{"formula": "Rh1 Y3 Zn2", "sg": "P4/mmm", "xc": "MACE-MPA-0 (machine-learned potential)", "remark": "without LO-TO splitting", "highest zone-center phonon frequency [cm⁻¹]": 152}
{"formula": "BiTaO4", "sg": "I41/amd", "xc": "HSE06+BSE", "refractive index at 589 nm with excitons": 2.313}
{"formula": "demicheleite-(Br) (bismuth sulfide bromide)", "xc": "PBE0@PBE", "calculated smallest direct gap [eV]": 3.488, "experiment": "BiSBr (Pnma): smallest direct gap 1.97 eV (nanostructure, diffuse reflectance)"}
{"formula": "WGaCl6", "sg": "F-43m", "xc": "hybrid DFT (HSE06)", "remark": "doubtful: it includes the strain energy of another functional's geometry", "formation energy [eV per atom]": -0.8}
{"formula": "C2H4N2S2", "sg": "P21/c", "case": "4 GPa", "xc": "G0W0+BSE", "binding energy of the lowest direct exciton [eV]": 1.012, "refractive index at 589 nm with excitons": 2.332}
{"formula": "La2CoCrO6", "sg": "R-3", "xc": "DFT (PBEsol)", "net magnetic moment [μB per atom]": 0.3}
{"formula": "Cd1 Li2 Se4 Si1", "sg": "I-42m", "xc": "DFT (PBEsol)", "lowest optical phonon at the zone centre (negative if imaginary) [cm⁻¹]": 52.07, "mean electronic relative permittivity": 5.874, "long-wavelength refractive index (mean over directions)": 2.424}
{"formula": "Co8 Pt1", "sg": "I4/mmm", "xc": "DFT (PBEsol)", "volume [Å³ per atom]": 11}
{"formula": "Fe2 In1 Si1", "sg": "P4/mmm", "xc": "r2SCAN+SOC", "net magnetic moment [μB per atom]": 0.8}
{"formula": "O8 Sn1 W2", "sg": "P-3m1", "xc": "vdW-DF", "calculated smallest direct gap [eV]": 4.047}
{"formula": "Co2 Hf1 Si2", "sg": "I4/mmm", "case": "+2% [110] uniaxial strain", "xc": "MVS", "density of states within about 0.2 eV of the Fermi level [states/eV per atom]": 0.594}
{"formula": "Cd1 Pb2 Se4 Sn1", "sg": "R3m", "xc": "DFT (r2SCAN)", "remark": "doubtful", "mean electron effective mass [electron masses]": 0.16}